DFT results

## Pb2ZnS2Se in Cm
GGA-PBE results
remark: doubtful: the cell's symmetry or starting geometry may have kept it from a lower structure
calculated density: 6.886 g/cm^3
mean nearest-neighbor separation: 2.709 Å
lattice parameter a: 7.182 Å
b-axis lattice constant: 3.959 Å
unit cell dimension c: 10.57 Å
angle β between the conventional lattice vectors a and c: 92.78 deg

## AgCrO2 in C2/m
LAK results
calculated electronic band gap: 1.9 eV
observed: AgCrO2 (R-3m): band gap = 1.68 eV

## LiAgClBr in P4/mmm
PBE+D3 results
heat of formation: -1.2 eV atom⁻¹

## Na6ZnCd2 in C2/m
GGA-PBE results
bulk modulus K: 17 GPa

## K2NaMnF6 in I4/mmm, under biaxial strain of +1.2% in the (001) plane
GGA-PBE results
out-of-plane strain normal to (001): -0.655 %

## SnSeTe in P3m1, at 2 GPa
LDA results
cell volume per atom: 26 Å³/atom

## GaAl2PAs2 in P3m1
GGA-PBE results
remark: without LO-TO splitting
highest Γ-point phonon frequency: 397 cm⁻¹

## AlGa2N3 in P-3m1, with the lattice vectors of AlSc2N3
GW (G₀W₀@PBEsol) results
calculated electronic band gap: 1.4 eV
observed: AlGa2N3 (alloy, P63mc): band gap = 4.09 eV (film, photoluminescence peak)

## ZnGeAs2 in Pna21
GGA-PBE results
calculated density: 5.085 g/cm^3
mean nearest-neighbor separation: 2.468 Å
lattice parameter a: 6.975 Å
b-axis lattice constant: 8.096 Å
unit cell dimension c: 6.658 Å
⟨d⟩ from the As site to its 4 NNs: 2.481 Å
observed: ZnGeAs2 (chalcopyrite, I-42d): density = 5.32 g/cm³

## Sr2Hf7O16 in R-3, under biaxial strain of -2.25% in the (0001) plane
MACE-MPA-0 (machine-learned potential) results
strain energy: 13.67 meV atom⁻¹
average in-plane normal stress (+ tensile, − compressive): -7.847 GPa

## stishovite (SiO2) in P42/mnm, +3% uniaxial deformation along [100]
non-SCC DFTB (tight binding) results
cell volume per atom: 8 Å³/atom
observed: unstrained SiO2 (P42/mnm): volume = 7.75 Å³/atom (diffraction)

## TiSnS4 in P-3m1
PBE+D3(BJ) results
cell volume per atom: 20 Å³/atom

## Nb2S3Se in P3m1, pressurized to 1.5 GPa
GGA-PBEsol results
electronic density of states near the Fermi level (within about 0.2 eV): 0.885 states/eV per atom

## PdSi in P213
PET-MAD-S 1.6 (machine-learned potential) results
cell volume per atom: 14 Å³/atom
observed: PdSi (Pnma): volume = 14.65 Å³/atom (diffraction)

## HgBiS2 in P3m1
rev-vdW-DF2 results
cell volume per atom: 31 Å³/atom

## Ti2NbCN2 in P-3m1, under biaxial strain of -1.5% in the (0001) plane
GGA-PBEsol results
lattice parameter a: 2.980 Å
unit cell dimension c: 7.596 Å
calculated density: 6.500 g/cm^3
mean nearest-neighbor separation: 2.124 Å
smallest first-neighbour distance of carbon: 2.117 Å
longest center-to-vertex distance in the C coordination polyhedron: 2.117 Å

## Cu4MgGa in P-6m2, pressurized to 10 GPa
GGA-PBE results
cell volume per atom: 13 Å³/atom

## rock-salt YbS in Fm-3m
PBE+D3(BJ)-ATM results
cell volume per atom: 21 Å³/atom
observed: volume = 22.87 Å³/atom (diffraction)

## orthorhombic SrH2, under biaxial strain of -2.4% in the (001) plane
GGA-PBE results
longest center-to-vertex distance in the H coordination polyhedron: 3.012 Å
out-of-plane strain normal to (001): 1.481 %

## GeHf3O8 in Cmmm
GGA-PBE results
calculated density: 8.519 g/cm^3
mean nearest-neighbor separation: 2.002 Å
lattice parameter a: 6.727 Å
b-axis lattice constant: 6.755 Å
unit cell dimension c: 6.315 Å
⟨d⟩ from the Hf site to its 6 NNs: 2.089 Å

## CuAu-ordered InGaSb2
r²SCAN results
lowest optical-branch frequency at the BZ center (negative for an imaginary mode): 37.48 cm⁻¹

## GaAlN2 in P3m1, ε_biax = +2% in the (0001) plane, all other strains zero
GGA-PBE results
directionally averaged hole effective mass (harmonic mean): 0.699 m_e
strain energy: 12.22 meV atom⁻¹
average in-plane normal stress (+ tensile, − compressive): 8.537 GPa

## Ta3Nb3C2N4 in Pm, under biaxial strain of -1% in the (010) plane
PET-OMat-S (machine-learned potential) results
cell volume per atom: 12 Å³/atom

## LiBiPb2O6 in R3, under biaxial strain of -0.5% in the (0001) plane
GGA-PBEsol results
out-of-plane strain normal to (0001): 0.438 %